First-principles data

- Heusler SnTiRu₂: HSE06 hybrid DFT calculated minimum vertical gap between the valence and conduction bands 0.72 eV
- Magnéli phase V₅O₉: revPBE+D3 formation energy per atom -2.2 eV per atom [measured: formation enthalpy = -3393 kJ/mol, or -2.512 eV/atom (powder, 298.15 K, combustion calorimetry)]
- zircon-type VHoO₄: revPBE+D3 volume per atom 13 Å³ per atom [measured: volume = 12.98 Å³/atom (diffraction)]
- B2 ScIr in Pm-3m: DFT (PBE) cell parameter a 3.228 Å [measured: a = 3.205 Å (CsCl type)]
- Ba in Im-3m, #229: vdW-DF2 rigidity modulus μ of the isotropic aggregate 5.19 GPa, isotropic Young's modulus 13.2 GPa, Poisson's ratio of a randomly oriented polycrystal 0.269, elastic stiffness c11 12.0 GPa, elastic stiffness c12 8.3 GPa, elastic stiffness c13 8.3 GPa [measured: shear modulus = 4.86 GPa (A2, 298 K), Young's modulus = 13 GPa (bcc), Poisson's ratio = 0.28 (A2, 298 K), C11 = 12.6 GPa (single crystal), C12 = 8 GPa (single crystal)]
- Ru₄LaP₁₂ in Im-3, #204: vdW-DF3-opt2 B_0 168 GPa [measured: bulk modulus = 172 GPa (filled skutterudite)]
- cubic Co₃O₄: HSE06 hybrid DFT calculated electronic band gap 3.5 eV
- inverse spinel TiFe₂O₄ in Imma, #74: B3LYP volume per atom 11 Å³ per atom [measured: TiFe2O4 (Fd-3m): volume = 11.14 Å³/atom (diffraction)]
- Ba2B6O9(OH)4 in P21: PBE+D3 volume per atom 10 Å³ per atom [measured: volume = 9.86 Å³/atom (296 K, diffraction)]
- CdCl2-type MnCl₂: rVV10 formation energy per atom -1.2 eV per atom [measured: formation enthalpy = -481.3 kJ/mol (hexagonal)]
- InLa₄SbS₉ in P4₁2₁2, #92: PBE+D3 cell parameter a 10.191 Å, lattice constant c 28.165 Å [measured: a = 10.273, c = 28.312 Å (293 K, diffraction)]
- cubic RbBH4 in F-43m: DFT (PBE) B_0 12 GPa [measured: RbBH4 (Fm-3m): bulk modulus = 14.5 GPa]
- triclinic MoZnO₄: RPBE (remark: it relaxed far from the starting structure; of the electrons alone, at long wavelengths) optical index n 1.86, birefringence Δn 0.0930
- rock-salt YSb in Fm-3m, #225: r2SCANh volume per atom 30 Å³ per atom [measured: volume = 29.28 Å³/atom (diffraction)]
- LuFe2O4 in R-3m: r2SCAN+D3 (remark: D3 may have made this false) calculated minimum vertical gap between the valence and conduction bands 0.47 eV [measured: optical gap = 0.5 eV (roughly, the onset of charge transfer from Fe²⁺ to Fe³⁺, at an unstated temperature, from optical transmittance, on a single crystal)]
- orthorhombic perovskite ScSmO₃: HSE06+D3 (remark: of the electrons alone, at long wavelengths) optical index n 2.05, birefringence Δn 0.0500 [measured: ScSmO3 (Pnma): refractive index = 2.07 (film, ellipsometry at 400 nm)]